TiNbCo2NiAl in C2/m; vdW-DF-cx (remark: doubtful: it includes the strain energy of another functional's geometry); energy of mixing from Ti2Co2NiAl and Nb2Co2NiAl in the Cmmm structure 30.26 meV/atom
Li2TiF6 in P-31m; optB86b-vdW; volume 10 Å³/atom; vs measured: Li2TiF6 (P42/mnm): volume 10.64 Å³/atom (diffraction)
CSi3 in P-6m2, +2.25% biaxial strain in the (0001) plane; rSCAN; calculated band gap 0.0 eV
Sr₂LiAsO in No. 123; WC; lowest optical phonon at the zone centre (negative if imaginary) 77.02 cm⁻¹
In4AlPAs4 in Imm2; PET-OMAD-S (machine-learned potential) (remark: without LO-TO splitting); highest zone-center phonon frequency 344 cm-1
NbMo₂TiC₂ in No. 6; MACE-MPA-0 (machine-learned potential); volume 13 Å³/atom
SnSr₃Se₄ in No. 221; DFT-PBEsol; bulk modulus 47 GPa
Zr3AgZn2 in P4/mmm, +0.8% biaxial strain in the (001) plane; r2SCAN+rVV10; volume 19 Å³/atom
delta-GaSe in P63mc, +1% uniaxial strain along [1-100]; r2SCAN+D3(BJ); lowest optical phonon at the zone centre (negative if imaginary) 12.30 cm⁻¹
GdSbO₄ in No. 13; DFT-r2SCAN (remark: doubtful); hole mass (harmonic mean over directions) 1.937 m_e
Sr₂NH in No. 164; DFT-HSE06 (remark: without LO-TO splitting); highest zone-center phonon frequency 724 cm-1
Ru₆MoTi in No. 123; DFT-r2SCAN; formation energy -0.1 eV/atom
Ag₂NaLiI₄ in No. 121; r2SCAN+rVV10; mean electron effective mass 0.28 m_e
L12 InNi₃, +2.4% axial strain along [001] at fixed cross-section; DFT-HSE06 (remark: without LO-TO splitting); highest zone-center phonon frequency 241 cm-1
Sn₃Si₂Ge₂C₃ in No. 8; SG4; density of states within about 0.4 eV of the Fermi level 0.189 states/eV per atom
Pb₃MgS₄ in No. 12; TM (remark: doubtful: it includes the strain energy of another functional's geometry); formation energy -0.8 eV/atom